hexagonal CoP6Te2 (P-62m) | LDA | volume: 18.9 Å³ per atom
Na (Im-3m) | vdW-DF | volume: 37.3 Å³ per atom [experiment: volume 39.49 Å³/atom (293 K, diffraction)]
tetragonal Ta2O5 (I4/mmm) | GGA-PBE | volume: 19.3 Å³ per atom [experiment: Ta2O5 (Pmmm): volume 12.73 Å³/atom (diffraction)]
rhombohedral FePd (R-3m) | GGA-PBEsol (remark: not the ground state) | volume: 13.0 Å³ per atom